Calculated properties

* Li8TeO3 (space group Pm-3m): DFT-PBEsol average electron effective mass 0.54 m_0
* zinc-blende ZnS, +2.4% biaxial strain in (001), no Poisson relaxation: r²SCAN+D3(BJ) average electron effective mass 0.19 m_0 [measured: unstrained ZnS (F-43m): electron mass = 0.2 m_e (infrared cyclotron resonance in pulsed fields)]
* trigonal ScYGaN3 (space group P3m1), fixed ScInGaN3 cell: DFT-r2SCAN average electron effective mass 0.36 m_0
* CaCN2 (space group R-3m): GLLB-SC average electron effective mass 0.61 m_0
* rock-salt sodium bromide (space group Fm-3m), at a pressure of 4 GPa: DFT-r2SCAN average electron effective mass 0.31 m_0
* K2PtCl6-type rubidium hexachlorozirconate, fixed Rb2TiCl6 cell: WC average electron effective mass 1.83 m_0
* 2H-tin disulfide (space group P-3m1), -3% biaxial strain in (0001), no Poisson relaxation: PBE+rVV10L average electron effective mass 0.39 m_0
* zinc-blende InP (space group F-43m), at 6 GPa: DFT-PBE average electron effective mass 0.08 m_0 [measured: InP (F-43m) at ambient pressure: electron mass = 0.077 m_e (at Γ)]
* zinc-blende cadmium selenide, biaxially strained by +2.4% in the (111) plane: rSCAN average electron effective mass 0.09 m_0 [measured: CdSe (F-43m): electron mass = 0.119 m_e (film, doped, 10.5 nm, 4.2 K, cyclotron resonance)]
* monoclinic ScInSi2O7 (space group C2): DFT-r2SCAN average electron effective mass 0.54 m_0
* stishovite (silica), at a pressure of 8 GPa: DFT (LDA) average electron effective mass 0.49 m_0 [measured: SiO2 (amorphous): electron mass = 0.5 m_e (film, tunnelling effective mass, thermally grown thin oxide, Fowler-Nordheim tunnelling)]
* Ruddlesden-Popper barium orthostannate (space group I4/mmm), at a pressure of 1.5 GPa: DFT-PBEsol average electron effective mass 0.39 m_0